First-principles data

theta-TaN [P-6m2]; AM05; volume 11 Å³/atom; vs expt.: volume 10.78 Å³/atom (diffraction)
monoclinic ordered Hf0.5Zr0.5N [C2, #5]; SevenNet-0 (machine-learned potential); volume 12 Å³/atom
α-Pt2Si; RPBE; volume 16 Å³/atom; vs expt.: volume 15.49 Å³/atom (diffraction)
tetragonal HfMoSe4 [P4/mmm, #123]; PBE+rVV10L; volume 22 Å³/atom
bcc Sc; GGA-PBE; volume 25 Å³/atom; vs expt.: Sc (P63/mmc): volume 24.81 Å³/atom (diffraction)
monoclinic ordered Ta0.5Nb0.5Sb [Pc, #7]; GGA-PBEsol; volume 21 Å³/atom
CuAl7 [Cmmm]; EAM (force field); volume 16 Å³/atom
trigonal Ag2CuIn [P3m1, #156], at 6 GPa; GGA-PBEsol; volume 16 Å³/atom
Mg2Cd2HgTe5 [P3m1]; GGA-PBE; volume 36 Å³/atom
monoclinic FeNiBP [Pm, #6], at 8 GPa; GGA-PBEsol; volume 9 Å³/atom
FeB3N4 [P-6m2], at 1 GPa; GFN1-xTB (tight binding); volume 10 Å³/atom
Fe2Ni [Fd-3m]; GGA-PBEsol; volume 11 Å³/atom